Computed values

## monoclinic Ca2MgSnCl8 (P2/m, #10)
r2SCAN+rVV10 results
calculated energy gap: 3.45 eV

## tetragonal LaRu2SiAs (I4mm, #107)
r2SCAN results
calculated energy gap: 0.00 eV

## monoclinic K3YPu2Se6 (C2/m, #12)
HSE06 results
calculated energy gap: 2.52 eV

## orthorhombic CdFeSnO4 (Imma, #74)
HSE06 results
calculated energy gap: 0.29 eV

## monoclinic SrLaNiRuO6 (Pc, #7)
HSE06 results
calculated energy gap: 2.65 eV

## cubic Cu3AsS4 (P-43m, #215)
HSE06 results
calculated energy gap: 0.00 eV
expt.: Cu3AsS4 (Pmn21): band gap = 1.24 eV

## CmVO4 (I41/amd)
HSE06 results
calculated energy gap: 4.21 eV

## cubic Sr3SbCl3 (Pm-3m, #221)
HSE06 results
calculated energy gap: 2.40 eV